Simulation summary

Crystal, Space group, Case, Theory, Remark, Calculated band gap [eV], observed
LaAuGa, Imm2, -, r2SCAN meta-GGA, -, 0.00, -
Si2GeSn, Cm, -1.5% uniaxial strain along [010], WC, -, 0.00, -
AgCuIn2Te4, I-42m, (001) plane strained biaxially by +2%, r2SCAN+D3(BJ), doubtful: the gap is so narrow that the bands may be crossed or inverted, 0.14, -
NiAs-type BaO, P63/mmc, started as P63/mmc, GGA-PBEsol, -, 2.44, BaO (Fm-3m): band gap 3.95 eV
FrCs3Br4, Cmmm, -, MS2, -, 4.80, -
B20 iron monosilicide, -, (001) plane strained biaxially by +3%, HSE06 hybrid DFT, -, 1.36, unstrained FeSi (P213): band gap 0.06 eV (electrical transport)
La2H2Te2SeS, Pm, -, WC, -, 1.78, -
Sr2LaYAg2Se6, Cm, lattice fixed to that of Sr2YLuAg2Se6, AM05, -, 0.59, -
zinc(II) selenide, -, "[110] axis strained by +2.25%, remaining dimensions unchanged", LDA+U, -, 1.48, "unstrained ZnSe (zincblende, F-43m): band gap 2.7 eV (298 K)"
ordered Ga0.25Al0.75As, P-3m1, -, HSE06 hybrid DFT, -, 0.00, "Ga0.25Al0.75As (alloy, F-43m): band gap 2.0 eV (300 K, indirect, Schottky barrier photoresponse)"
Ti2Li, I4/mmm, -, r2SCAN+SOC, -, 0.00, -
ZnMoN2, P6_3/mmc, -, DFT-LDA, -, 0.18, -